Computed values

Calculations on CdNa₂S₂ in P2₁/c, #14 with r2SCAN+rVV10 yield a heat of formation of -1.08 eV per atom.

With r2SCAN, we obtain for GaIrNpRhSi in P4/nmm, #129 a heat of formation of -0.93 eV per atom.

Calculations on InMnY in Amm2, #38 with r2SCAN (remark: the magnetic order is undecided) yield a maximum local magnetic moment of 4.20 Bohr magnetons, a Js of 0.16 T, an abs((N_↑ − N_↓)/(N_↑ + N_↓)) at EF of 31 % and a magnetic energy difference ΔE = E_other − EFM (lowest-energy other order) of -141 meV per magnetic atom.

Calculations on Sr2NiTeO6 in I4/m with r2SCAN+U yield a maximum local magnetic moment of 1.71 Bohr magnetons, a Js of 0.00 T and a magnetic energy difference ΔE = E_other − EFM (lowest-energy other order) of -21 meV per magnetic atom.

Calculations on Cd₂P₂Sr in P-3m1, #164 with r2SCAN yield a heat of formation of -0.75 eV per atom.

Calculations on CsF₆Pa in P-31c, #163 with r2SCAN+rVV10 yield a heat of formation of -3.83 eV per atom.

With HSEsol, we obtain for AgBaSe₂ in C2/m, #12 a theoretical energy band gap of 0.44 eV.

Calculations on Cs₂F₆MgMn in Fm-3m, #225 with HSE06 yield a lowering of the HSE06 energy gap when all spins are set parallel of 0.24 eV and a HSE06 energy gap of the FM spin configuration of 6.40 eV.

Calculations on Ba₃Cu₂Te₄ in I-42d, #122 with PBE yield an average volume per atom of 31.9 A^3/atom.

With r2SCAN, we obtain for Lu7P3S6 in P-31m a bulk modulus B of 66 GPa.

Calculations on Na2CrO4 in Cmcm with the RPA on the volume (on PBEsol's orbitals) yield a RPA equilibrium volume of 13.84 A^3/atom. In experiments on Na2CrO4 (Cmcm), the volume is 13.84 Å³/atom (diffraction).

Calculations on Ba₅OTe₄ in P4/nmm, #129 with r2SCAN yield a net spin moment of 0.00 μB/atom.

With HSE06, we obtain for Cu₂LuS₄Sc in Pc, #7 a theoretical direct band gap of 2.29 eV.

Calculations on CrRb₂Se₂ in Ibam, #72 with r2SCAN yield an average volume per atom of 33.2 A^3/atom.

With r2SCAN+U, we obtain for Ca₄MgO₅ in R-3m, #166 an average volume per atom of 12.9 A^3/atom.

With r2SCAN, we obtain for TiNbCu in P4/nmm a density of 7.33 g/cm3, an E_hull (compound itself excluded from the hull) of 21 meV atom⁻¹, an E_coh of 5.08 eV per atom and a D(EF) of 0.88 per eV per atom.